DFT results

## hexagonal ZnS (P6₃mc), uniaxial [112̄0] strain of +2.4%
PBEsol results
volume per atom: 19 Å³ per atom
experiment: unstrained ZnS (4-layer polytype, P63mc): volume 19.81 Å³/atom (diffraction)

## trigonal ZnCa₂BaSi₂O₈ (P3̄m1)
rigid-ion Morse (force field) results
volume per atom: 13 Å³ per atom

## TeO2 (Ima2)
r²SCAN results
volume per atom: 17 Å³ per atom
experiment: TeO2 (P41212): volume 14.70 Å³/atom (diffraction)

## orthorhombic Zn₃MgSe₃Te (Amm2)
PET-OMat-S (machine-learned potential) results
volume per atom: 26 Å³ per atom

## monoclinic Co₃FeTi₁₂ (C2/m)
PET-OMat-S (machine-learned potential) results
volume per atom: 15 Å³ per atom

## orthorhombic Pt₇Mn (Cmmm), under biaxial strain of +0.75% in the (001) plane
SevenNet-l3i5 (machine-learned potential) results
volume per atom: 15 Å³ per atom

## rhombohedral Hg₂Cd₅Te₇ (R3m)
MACE-MPA-0 (machine-learned potential) results
volume per atom: 37 Å³ per atom

## monoclinic RhCrV₂Ta₂ (Cm)
r²SCAN results
volume per atom: 15 Å³ per atom

## orthorhombic MoMg₂O₅ (Cmcm), under an applied pressure of 15 GPa
r²SCAN results
volume per atom: 11 Å³ per atom

## monoclinic C₆H₆N₂O₅ (P2₁/c), under an applied pressure of 2 GPa
CHGNet 0.3.0+D3(BJ) (machine-learned potential) results
volume per atom: 9 Å³ per atom
experiment: C6H6N2O5 (P21/c) at ambient pressure: volume 10.14 Å³/atom (150 K, diffraction)

## tetragonal Ti₂ZrHfO₈ (P4̄2m)
r²SCAN results
volume per atom: 10 Å³ per atom

## trigonal Cu₂CaSrAs₂ (P3̄m1)
PBEsol results
volume per atom: 20 Å³ per atom

## trigonal Sn₃Ti₂S₆Se₄ (P3m1)
rev-vdW-DF2 results
volume per atom: 23 Å³ per atom

## monoclinic MoNb₂HfC₄ (C2/m), uniaxial [001] strain of +1.5%
LDA results
volume per atom: 11 Å³ per atom

## rhombohedral TiMgO₃ (R32), ordering with R32 symmetry, 12% of pairs unlike
MACE-MPA-0 (machine-learned potential) results
volume per atom: 11 Å³ per atom
experiment: TiMgO3 (R-3): volume 10.25 Å³/atom (diffraction)

## tetragonal MoW₆Nb (P4/mmm)
r²SCAN results
volume per atom: 16 Å³ per atom

## tetragonal Pb₂SeTe (P4/mmm)
r²SCAN results
volume per atom: 32 Å³ per atom

## trigonal In₂AgAu (P3m1), under an applied pressure of 4 GPa
MACE-MPA-0 (machine-learned potential) results
volume per atom: 21 Å³ per atom

## trigonal Mo₂TiS₈ (P3̄m1), under an applied pressure of 2 GPa
HSE06+D3(BJ) results
volume per atom: 21 Å³ per atom

## PbSi2 (P3m1)
PBEsol results
volume per atom: 26 Å³ per atom

## monoclinic C₁₀H₆B₂F₄N₄ (C2/m), under an applied pressure of 2 GPa
r2SCAN+rVV10 results
volume per atom: 9 Å³ per atom
experiment: C10H6B2F4N4 (C2/m) at ambient pressure: volume 10.73 Å³/atom (150 K, diffraction)

## Sc3HfAg4 (I4/mmm), I4/mmm order with 50% unlike pairs
PET-OMat-S (machine-learned potential) results
volume per atom: 20 Å³ per atom

## monoclinic CuCo₆ (C2/m)
MACE-MPA-0 (machine-learned potential) results
volume per atom: 11 Å³ per atom

## trigonal SnMg₅S₄Te₂ (P3m1)
MACE-MPA-0+D3(BJ) (machine-learned potential) results
volume per atom: 28 Å³ per atom